{"formula": "K2Co3Ga13", "sg": "Pmma", "xc": "r²SCAN+rVV10", "K0 [GPa]": 54}
{"formula": "CaAgReO5", "sg": "P4/nmm", "xc": "HSE06", "theoretical minimum vertical gap between the valence and conduction bands [eV]": 2.65}
{"formula": "Tb6InSi2", "sg": "Immm, #71", "xc": "r2SCAN", "shear modulus G [GPa]": 37, "Young modulus [GPa]": 93}
{"formula": "GeO2", "sg": "Pa-3, #205", "xc": "HSE06", "theoretical minimum vertical gap between the valence and conduction bands [eV]": 3.19, "theoretical fundamental gap including spin–orbit effects [eV]": 3.18, "calculated density [g cm⁻³]": 6.77, "E_hull (compound itself excluded from the hull) [meV per atom]": 249, "measured": "GeO2 (amorphous, glass): density = 3.65 g/cm³; GeO2 (rutile, P42/mnm): band gap = 4.68 eV (10 K, optical absorption), band gap = 4.68 eV"}